At the MS0 level, ZrNbF6 in Fm-3m shows a volume of 17.9 Å³ per atom.
According to GFN1-xTB (tight binding), AgI3 in R-3m has a volume of 38.3 Å³ per atom.
According to DFT (PBEsol), BeCu2GeSe4 in Ama2 has a volume of 20.3 Å³ per atom.
At the DFT-LDA level, Cs2LiCrH6 in P-3m1 (no spin) shows a volume of 15.2 Å³ per atom.
At the MS0 level, ScBr3 in P63/m shows a volume of 36.4 Å³ per atom.
Experiment gives unstrained Y3TaO7 (C2221) a volume of 13.17 Å³/atom (diffraction). According to DFT (r2SCAN), Y3TaO7 in Cmcm (-1% biaxial strain in the (010) plane) has a volume of 13.0 Å³ per atom.
According to DFT-LDA, UCoP2 in P4/nmm (+1% uniaxial strain along [001]) (remark: doubtful) has a volume of 14.7 Å³ per atom.
According to r2SCAN+rVV10, ordered PbSe0.5Te0.5 in Pmn21 has a volume of 32.0 Å³ per atom.
At the DFT (PBEsol) level, Hf2NbSn in Cmcm shows a volume of 20.0 Å³ per atom.
According to DFT (r2SCAN), WCu3 in Fm-3m (-2.4% biaxial strain in the (001) plane) has a volume of 12.6 Å³ per atom.
At the hybrid DFT (HSE06) level, Cd2TaN3 in C2/m (+1.6% uniaxial strain along [100]) shows a volume of 12.6 Å³ per atom.
As measured, C5FeO5 (C2/c) at ambient pressure has a volume of 16.01 Å³/atom (diffraction). According to HSE06+D3, C5FeO5 in C2/c (at 2 GPa) has a volume of 13.8 Å³ per atom.
At the BEEF-vdW level, HfWS4 in C2/m shows a volume of 21.6 Å³ per atom.
According to hybrid DFT (HSE06), InGa5P2As4 in Pm (+2.4% biaxial strain in the (001) plane) has a volume of 23.8 Å³ per atom.
When CrB2 (P6/mmm) is measured, the volume is 7.82 Å³/atom (diffraction). At the DFT (r2SCAN) level, AlB2-type CrB2 in P6/mmm shows a volume of 7.9 Å³ per atom.
According to EAM (force field), Fe5Co2Pd in I-4m2 (+1% biaxial strain in the (001) plane) has a volume of 11.9 Å³ per atom.
Experiment gives NaZn4As3 (R-3m) a volume of 20.61 Å³/atom (200 K, diffraction). At the DFT (PBEsol) level, NaZn4As3 in R-3m shows a volume of 19.9 Å³ per atom.
According to mBEEF, Ta2Mo3 in I4/mmm has a volume of 16.0 Å³ per atom.
At the revTPSS level, Bi5GeS4 in I4/m shows a volume of 25.7 Å³ per atom.
According to DFT (r2SCAN), In6Te2S in C2/m has a volume of 29.5 Å³ per atom.
At the DFT (r2SCAN) level, TiAlB4 in P6/mmm (+3% biaxial strain in the (11-20) plane) shows a volume of 9.0 Å³ per atom.
At the rMS-RPBEl level, Pd2In3 in P63/mmc shows a volume of 21.4 Å³ per atom.
According to DFT (r2SCAN), LiAgBi2Se4 in P2/m has a volume of 24.6 Å³ per atom.
According to hybrid DFT (HSE06), Mg3V2S8 in R-3m has a volume of 21.5 Å³ per atom.
According to r2SCAN+rVV10, W4SeTe7 in Pm (+0.8% uniaxial strain along [100]) has a volume of 25.4 Å³ per atom.
In the lab, unstrained S (R-3) shows a volume of 24.10 Å³/atom (diffraction). According to r2SCAN+D3(BJ), rhombohedral S in R-3 (+1.5% biaxial strain in the (0001) plane) has a volume of 23.6 Å³ per atom.
According to DFT (r2SCAN), MgLi2SiS4 in I-42m has a volume of 20.1 Å³ per atom.
According to rev-vdW-DF2, NbSn3S2Se6 in P3m1 has a volume of 24.4 Å³ per atom.
According to hybrid DFT (HSE06), ScGaAl2N4 in Cmmm (at 6 GPa) has a volume of 9.2 Å³ per atom.
Experimentally, unstrained Ba3In2O6 (I4/mmm) has a volume of 17.29 Å³/atom (diffraction). At the DFT (PBEsol) level, Ba3In2O6 in I4/mmm (-0.8% biaxial strain in the (001) plane) shows a volume of 16.9 Å³ per atom.
When ZnTe (F-43m) is measured, the volume is 28.08 Å³/atom (diffraction). At the DFT (PBEsol) level, ZnTe in P63mc (started as P63mc (form 2)) shows a volume of 27.9 Å³ per atom.
According to DFT (r2SCAN), In2GeS in Pmn21 (at 3 GPa) has a volume of 26.4 Å³ per atom.